With DFT (PBEsol), we obtain for Cu3Tl2SeS [R3m] (remark: without LO-TO splitting) a highest phonon wavenumber at q = 0 (without LO–TO splitting) of 365 cm^-1.
With PET-OMat-S (machine-learned potential), we obtain for Nb3Cr5 [No. 229] a lowest zone-center optical phonon frequency (negative if imaginary) of 144.4 cm^-1.
With DFT (PBEsol), we obtain for TiMnIr [No. 74] an average volume per atom of 14.0 Å³/atom.
With HSE12, we obtain for CsRb2Au3Sb2 [No. 166] a calculated band-gap energy of 1.84 eV.
Calculations on Nb2PtPd3 [Pmm2] (-0.75% biaxial strain in the (100) plane) with r2SCAN meta-GGA yield an average DOS within approximately ±0.2 eV of the Fermi level of 0.599 states/eV per atom, a ΔE vs. the undeformed cell of 2.110 meV atom⁻¹ and an average in-plane normal stress (+ tensile, − compressive) of -2.896 GPa.
With DFT (PBEsol), we obtain for zincblende MgTe (at a pressure of 1.5 GPa) a hole conductivity effective mass (directional harmonic mean) of 0.405 m_e.
Calculations on Co2Ag2Ru3 [Cm] with HSEsol (remark: doubtful: it relaxed to a cell whose proportions differ from the given one's by over 8%) yield an average volume per atom of 14.0 Å³/atom.
Calculations on ZrNbSi2As2 [No. 99] with r2SCAN meta-GGA yield an average volume per atom of 17.1 Å³/atom.
With r2SCAN+D3(BJ), we obtain for OsHBr2Cl4 [C2/m] (-3% biaxial strain in the (100) plane) an average volume per atom of 23.4 Å³/atom.
Calculations on MoWCo4Ni2 [No. 65] ((010) biaxial strain, ε = +2.4%) with EAM (force field) (remark: doubtful: it relaxed to a cell whose proportions differ from the given one's by over 8%) yield an average volume per atom of 12.2 Å³/atom.
Calculations on SrZrN2 [No. 122] (at a pressure of 4.5 GPa) with DFT (PBEsol) yield a hole conductivity effective mass (directional harmonic mean) of 0.969 m_e.
Calculations on CdHgS2 [R3m] (+0.75% biaxial strain in the (10-10) plane) with DFT (PBEsol) yield an average volume per atom of 25.2 Å³/atom.
Calculations on NaScO2 [No. 166] with B3LYP yield a calculated band-gap energy of 3.71 eV.
Calculations on ScAlGe [No. 63] with r2SCAN meta-GGA yield an average DOS within approximately ±0.2 eV of the Fermi level of 0.284 states/eV per atom.
With optB86b-vdW, we obtain for Hf4Se5S3 [No. 6] (Pm-type order, 50% pairs of dissimilar atoms) (remark: doubtful: it includes the strain energy of another functional's geometry) a total energy with respect to the Pm configuration with 54% unlike-atom pairs of 0.488 meV atom⁻¹.
With WC, we obtain for Pd3Cd [Pm-3m] (on the lattice of Pd3In) (remark: doubtful) an average band velocity magnitude at EF of 3.353 10⁵ m/s.
With HSE06 hybrid DFT, we obtain for GdSn [No. 221] (lattice fixed to that of LaSn) a magnetic moment per atom of 3.71 μ_B/atom.
Calculations on Nb2TiGeC4 [No. 156] with vdW-DF3-opt2 yield a formation energy per atom of 0.09 eV/atom.
With DFT (PBEsol), we obtain for CoPt5 [C2/m] (at 16 GPa) an average volume per atom of 13.7 Å³/atom.
With r2SCAN meta-GGA, we obtain for Cu3Sn [No. 194] ((11-20) biaxial strain, ε = +1.2%) an average volume per atom of 14.2 Å³/atom. As measured, unstrained Cu3Sn (Cmcm) has a volume of 14.29 Å³/atom (293 K, diffraction).
Calculations on ZrTa6C7 [No. 12] ((001) biaxial strain, ε = +3%) with DFT (PBEsol) yield an average volume per atom of 11.6 Å³/atom.
Calculations on LiIrSi2O6 [No. 146] with MACE-MPA-0 (machine-learned potential) yield a lowest zone-center optical phonon frequency (negative if imaginary) of 206.6 cm^-1.
With DFT (PBEsol), we obtain for KBrI6 [No. 166] an average volume per atom of 46.2 Å³/atom.
Calculations on MgZnSe2 [No. 187] (+1% axial strain in the [0001] direction) with DFT-LDA (remark: without LO-TO splitting) yield a highest phonon wavenumber at q = 0 (without LO–TO splitting) of 332 cm^-1.
Calculations on Ru3Pd3Al5Ga [No. 35] with DFT (PBEsol) yield a formation energy per atom of -0.79 eV/atom.
Calculations on MgZr4N5 [No. 71] (under biaxial strain of +3% in the (001) plane, other dimensions fixed) with vdW-DF-C09 yield an average DOS within approximately ±0.2 eV of the Fermi level of 0.266 states/eV per atom.
With AM05, we obtain for CuInBr4 [No. 82] an average volume per atom of 33.4 Å³/atom.
With DFT (PBEsol), we obtain for SrPdO3 [No. 194] (lattice fixed to that of BaPdO3) a calculated band-gap energy of 1.31 eV.
With HSE06+D3(BJ), we obtain for ScOCl [C2/m] a calculated band-gap energy of 5.67 eV.
With HSE06 hybrid DFT, we obtain for BaAgPO4 [No. 112] a median energy of optical excitations of 12.75 eV and a total-energy difference E − E(ordered I-4) of 44.60 meV atom⁻¹.
With MS1, we obtain for In6PBi2Sb3 [No. 8] (+3% axial strain in the [001] direction) a calculated band-gap energy of 0.00 eV.
With MACE-MPA-0 (machine-learned potential), we obtain for CeBr3 [No. 176] a bulk modulus K of 22 GPa.